{"compound": "orthorhombic In2NbVO8", "space_group": "#38", "system": "superlattice period 1 + 1", "method": "LAK", "theoretical band gap [eV]": 3.8}
{"compound": "tetragonal Hf3Au", "space_group": "#123", "method": "r2SCAN", "theoretical band gap [eV]": 0.0}
{"compound": "orthorhombic Hf2IrPdSi2", "space_group": "#26", "system": "superlattice period 1 + 1", "method": "HSE06", "theoretical band gap [eV]": 0.0}
{"compound": "tetragonal ordered Cd0.5Hg0.5Te", "space_group": "#123", "system": "superlattice period 3 + 3", "method": "PBEsol", "theoretical band gap [eV]": 0.0}
{"compound": "Ni3Pd3Sn2", "space_group": "P21/m", "system": "2 + 2 superlattice", "method": "r2SCAN", "theoretical band gap [eV]": 0.0}
{"compound": "rhombohedral zinc cyanamide", "space_group": "#166", "method": "HSE03", "theoretical band gap [eV]": 3.2, "lab value": "ZnCN2 (I-42d): band gap = 4.32 eV (indirect gap)"}
{"compound": "Zr2HfGeO8", "space_group": "P-1", "system": "2 + 2 superlattice", "method": "HSE06", "theoretical band gap [eV]": 5.8}
{"compound": "monoclinic Rb4ZnCdPbSn", "space_group": "#8", "method": "HSE06", "theoretical band gap [eV]": 0.6}
{"compound": "tetragonal InGa3P2As2", "space_group": "#115", "method": "PBEsol", "theoretical band gap [eV]": 0.6}
{"compound": "trigonal Cr3Fe3N2", "space_group": "#150", "system": "superlattice period 1 + 1", "method": "HSE06", "theoretical band gap [eV]": 0.0}
{"compound": "LuTaS4", "space_group": "P2/m", "method": "LDA (VWN)", "remark": "doubtful: the gap is so narrow that the bands may be crossed or inverted", "theoretical band gap [eV]": 0.1}
{"compound": "monoclinic Ba2SbSnP", "space_group": "#11", "method": "PBEsol", "theoretical band gap [eV]": 0.0}
{"compound": "orthorhombic ordered MgSe0.5S0.5", "space_group": "#26", "system": "superlattice period 1 + 1", "method": "PBEsol", "theoretical band gap [eV]": 2.9}
{"compound": "cubic SrF2", "space_group": "Fm-3m", "method": "HSE06", "theoretical band gap [eV]": 9.0}
{"compound": "rhombohedral chromium dioxide", "space_group": "#160", "method": "rev-vdW-DF2", "remark": "doubtful: the gap is so narrow that the bands may be crossed or inverted", "theoretical band gap [eV]": 0.1}
{"compound": "Pd4Ag2ZnHg", "space_group": "Pmmm", "system": "3 + 3 superlattice", "method": "HSE12s", "theoretical band gap [eV]": 0.0}
{"compound": "HfCr2", "space_group": "Fd-3m", "method": "r²SCAN+rVV10", "theoretical band gap [eV]": 0.0}
{"compound": "orthorhombic Ba2Ag4Zn2SiGe", "space_group": "#25", "system": "superlattice period 1 + 1", "method": "HSEsol", "theoretical band gap [eV]": 0.0}
{"compound": "tetragonal KAu2As", "space_group": "#122", "method": "HSE03", "theoretical band gap [eV]": 1.1}
{"compound": "tetragonal Be8CoIrAl2", "space_group": "#115", "system": "superlattice period 1 + 1", "method": "LDA", "theoretical band gap [eV]": 0.6}
{"compound": "orthorhombic OsAl2", "space_group": "#62", "method": "HSE06", "theoretical band gap [eV]": 0.0}
{"compound": "orthorhombic nickel monocarbide", "space_group": "#63", "method": "MS-B86bl", "theoretical band gap [eV]": 0.0}
{"compound": "tetragonal SrCuAlN", "space_group": "#129", "method": "r2SCAN", "theoretical band gap [eV]": 0.0}
{"compound": "orthorhombic Ca2Ga4SnGe", "space_group": "#65", "method": "HSEsol", "theoretical band gap [eV]": 0.0}
{"compound": "cubic tin disulfide", "space_group": "#227", "method": "HSE06", "theoretical band gap [eV]": 2.1, "lab value": "SnS2 (hexagonal, P-3m1): band gap = 2.3 eV"}
{"compound": "monoclinic K2CAs2", "space_group": "#12", "method": "PBEsol", "theoretical band gap [eV]": 1.3}
{"compound": "Zn2Sn2Ge2P2BiAs", "space_group": "P1", "system": "2 + 2 superlattice", "method": "v2-sregTM", "theoretical band gap [eV]": 0.0}
{"compound": "MoWB", "space_group": "P4/nbm", "system": "2 + 2 superlattice", "method": "r²SCAN+SOC", "theoretical band gap [eV]": 0.0}
{"compound": "hexagonal CrCoGe", "space_group": "#194", "method": "WC", "theoretical band gap [eV]": 0.0}
{"compound": "monoclinic La2NiPtCu4", "space_group": "#7", "system": "superlattice period 2 + 2", "method": "PBEsol", "theoretical band gap [eV]": 0.0}
{"compound": "ordered GeSe0.5Te0.5", "system": "ultrathin sheet, 2L, twist angle 0°, Se aligned over a subsurface Ge atom", "method": "mTASK", "remark": "doubtful: so small a gap may close between the k-points", "theoretical band gap [eV]": 0.0}
{"compound": "BaSe2Te", "space_group": "P-421m", "method": "HSEsol", "theoretical band gap [eV]": 1.8}